Simulation summary

low cristobalite (SiO2); DFT-PBE; average volume per atom 13.5 Å³/atom [experimental value: volume 14.36 Å³/atom (301 K, diffraction)]
Hf2TiSe4Te2 in P3m1, trigonal, (0001) biaxial strain, ε∥ = +2.4%, ε⊥ = 0; rev-vdW-DF2; strain-induced change in total energy 10.41 meV/atom; average in-plane stress (σxx + σyy)/2 (tensile > 0) 2.630 GPa
Li2PdH4 in I4/mmm, tetragonal; hybrid DFT (HSE06); calculated smallest direct gap 3.224 eV
RbAu3PI in P3m1; DFT-PBEsol; mass density 7.452 g/cc; average nearest-neighbor distance 2.590 Å; unit-cell parameter a 5.859 Å; lattice constant c 6.254 Å; average of the 3 shortest interatomic distances from the P site 2.305 Å
MgCrO4 in Cmcm, orthorhombic; LAK (remark: doubtful: it includes the strain energy of another functional's geometry); formation enthalpy -2.33 eV/atom [experimental value: MgCrO4 (phase not stated): formation enthalpy -318.3 kcal/mol]
ordered W0.75Mo0.25S0.5Se1.5 in Pm, monoclinic, +1.5% [010] uniaxial strain; GFN1-xTB (tight binding) (remark: doubtful); me* 0.83 m_e
4H-SiC in P63mc, started as P63mc; DFT (LDA) (remark: doubtful: it includes the strain energy of another functional's geometry); total-energy difference E − E_P3m1 -0.03 meV/atom
ordered InGa0.5Al0.5O3 in P-6m2, hexagonal; DFT-PBEsol; elastic tensor component C33 298.1 GPa; elastic tensor component C44 101.9 GPa; Voigt-Reuss-Hill Poisson ratio ν_VRH 0.310; longitudinal sound velocity vl (polycrystalline) 6.971 km s⁻¹; transverse acoustic velocity vT in polycrystalline form 3.656 km s⁻¹; Debye temperature from elastic constants 543.2 K